{"compound": "SnGe4Te4Se", "space_group": "R3m", "method": "HSE", "calculated electronic band gap [eV]": 0.75}
{"compound": "calcite-type ScBO3", "method": "DD-RSH-CAM", "calculated electronic band gap [eV]": 8.38}
{"compound": "ordered InSb0.5As0.5", "space_group": "P-4m2", "observed": "InSb0.5As0.5 (alloy, zinc blende, F-43m): band gap 0.11 eV (film, 5 K, magneto-infrared transmission)", "method": "QSGW", "calculated electronic band gap [eV]": 0.28}
{"compound": "cerium samarium silicide (CeSmSi)", "space_group": "I4/mmm", "method": "r2SCAN+rVV10", "remark": "4f levels left out", "calculated electronic band gap [eV]": 0.00}